Computed values

trigonal Al4N3P (space group P3m1, #156), 12 GPa by DFT-r2SCAN → density of states within about 0.2 eV of the Fermi energy 0.040 states/eV per atom
orthorhombic FePd (space group Fddd, #70) by LAK → magnetic moment 1.7 μ_B/atom [experiment: FePd (disordered fcc, Fm-3m): saturation moment per atom = 1.5 μB (298 K, atomically disordered)]
monoclinic TaVSi2 (space group P2/m, #10) by DFT-HSE06 (remark: doubtful: it includes the strain energy of another functional's geometry) → formation energy from the elements -0.3 eV/atom
rock-salt ZrN (space group Fm-3m, #225), (111)-plane biaxial strain: +3% by TM → (ρλ)_ab 7.113 10⁻¹⁶ Ω m², ρλ along the c-axis 6.982 10⁻¹⁶ Ω m², ΔE vs. the undeformed cell 26.45 meV atom⁻¹, mean biaxial stress (tension positive) 12.15 GPa
tetragonal LaAg4Al2 (space group I4/mmm, #139) by PET-OMat-S (machine-learned potential) → formation energy from the elements -0.3 eV/atom
cubic SrCaAlTaO6 (space group F-43m, #216) by BLYP → average high-frequency dielectric constant 4.252, directionally averaged long-wavelength refractive index 2.062, birefringence Δn (ne − no) 0.000
monoclinic KSc2NbO6 (space group C2/m, #12) by DFT-r2SCAN (remark: without LO-TO splitting) → top zone-centre optical mode 803 cm-1
CdHg5Te6 (space group P3m1) by Stillinger-Weber (force field) (remark: without LO-TO splitting) → top zone-centre optical mode 198 cm-1
monoclinic CdZn3S3Te (space group Cm, #8), +1.5% strain applied along the [100] axis by WC → ΔE vs. the undeformed cell 0.963 meV atom⁻¹, σ (uniaxial, tension positive) 0.910 GPa
monoclinic Pt5Li (space group C2/m, #12) by BEEF-vdW (remark: doubtful: it includes the strain energy of another functional's geometry) → formation energy from the elements -0.2 eV/atom
trigonal CoNiW2Sb4 (space group P-3m1, #164) by SevenNet-l3i5 (machine-learned potential) (remark: doubtful: it relaxed to a cell whose proportions differ from the given one's by over 8%) → bulk modulus K 103 GPa
monoclinic NaAuO2 (space group C2/m, #12) by DFT-HSE06 → formation energy from the elements -0.7 eV/atom
monoclinic Ac2YTl3Te6 (space group C2/m, #12) by DFT-HSE06 → average volume per atom 39 Å^3/atom
Au3Cu5 (space group Cmmm), at 3 GPa by DFT-r2SCAN → lowest optical phonon frequency at Γ (imaginary shown as negative) 63.05 cm-1
tetragonal Cs2ThBr5I (space group I4mm, #107), -1.6% strain applied along the [100] axis by DFT-PBEsol → average volume per atom 40 Å^3/atom
monoclinic CaPtAs2O8 (space group C2/m, #12), (001)-plane biaxial strain: +1% by PBE0 → calculated minimum vertical band gap 4.234 eV, ΔE vs. the undeformed cell 1.157 meV atom⁻¹, mean biaxial stress (tension positive) 1.416 GPa
tetragonal Mg4PdGa (space group I422, #97) by DFT-PBEsol (remark: without LO-TO splitting) → top zone-centre optical mode 265 cm-1
tetragonal Ta3AgAu (space group I4mm, #107) by optB88-vdW (remark: doubtful: it includes the strain energy of another functional's geometry) → alloy formation enthalpy from the I4/mmm parent compounds Ta3Au2 and Ta3Ag2 -4.255 meV atom⁻¹
Cd2SnS3 (space group P-3m1) by mBJ → electron effective mass m* 0.27 m_e
orthorhombic InAl2NP2 (space group Imm2, #44) by DFT-PBEsol → average volume per atom 18 Å^3/atom
tetragonal Au2Sn (space group I4/mmm, #139) by DFT (LDA) → formation energy from the elements -0.1 eV/atom
monoclinic Mg2Zn2Se3Te (space group C2, #5) by DFT-PBEsol → calculated density 4.396 g cm⁻³, mean nearest-neighbour (NN) spacing 2.501 Å, unit cell dimension a 13.06 Å, unit-cell parameter b 5.931 Å, unit-cell parameter c 5.922 Å, angle between the a and c axes of the conventional cell 116.4 °
C (space group Fd-3m), -3% biaxial strain in the (110) plane by DFT-r2SCAN → ε(0) 6 [experiment: unstrained C (Fd-3m): static permittivity = 5.7 (roughly)]
rhombohedral NiPtF6 (space group R-3, #148), (10-10)-plane biaxial strain: +1.5% by SevenNet-0 (machine-learned potential) → ΔE vs. the undeformed cell 1.309 meV atom⁻¹, mean biaxial stress (tension positive) 1.095 GPa
orthorhombic HfSeH2 (space group Pmn21, #31) by DFT-PBEsol → formation energy from the elements -0.8 eV/atom
orthorhombic Ru3WO8 (space group Immm, #71) by DFT-PBEsol → ΘD (elastic) 515.5 K
PbMoF6 (space group R-3) by MGGAC → density of states within about 0.2 eV of the Fermi energy 0.973 states/eV per atom, spin polarization near the Fermi level 100 %, maximum local spin moment 1.765 Bohr magnetons
orthorhombic TaB2 (space group Pmmn, #59) by rev-vdW-DF2 → density of states within about 0.2 eV of the Fermi energy 0.496 states/eV per atom, shear modulus (VRH average) 154.2 GPa, E_VRH 384.7 GPa, Hill-averaged Poisson ratio 0.247, polycrystalline longitudinal sound velocity 6.541 km s⁻¹, polycrystalline transverse sound velocity 3.791 km s⁻¹ [experiment: TaB2 (P6/mmm): shear modulus = 228 GPa (powder), Young's modulus = 478 GPa (ceramic, 298 K, extrapolated to zero porosity)]
orthorhombic NbWMoC3 (space group Amm2, #38) by DFT-PBEsol → bulk modulus K 351 GPa
triclinic TiGe3N4O2 (space group P1, #1) by DD-PBE0 → calculated electronic band gap 5.0 eV
cubic SrPbFeBiO6 (space group F-43m, #216) by DFT-HSE06 (remark: not the ground state; doubtful) → calculated electronic band gap 1.6 eV
WAlSe4 (space group Cmmm) by SevenNet-l3i5 (machine-learned potential) → maximum phonon frequency at Γ (simulation cell) 340.1 cm-1